Computed values

Compound  Space group  Case  Theory  Calculated E_gap [eV]  experimental value
orthorhombic silicon diselenide  Ibam, no. 72  lattice parameters and atomic positions from r2SCAN+rVV10  G0W0 from r2SCAN, plus r2SCAN's shift by spin-orbit coupling  3.49  SiSe2 (phase not stated): band gap = 2.4 eV
orthorhombic lead hafnate  Pbam, no. 55  -  BEEF-vdW  2.80  band gap = 3.4 eV (perovskite, optical measurement)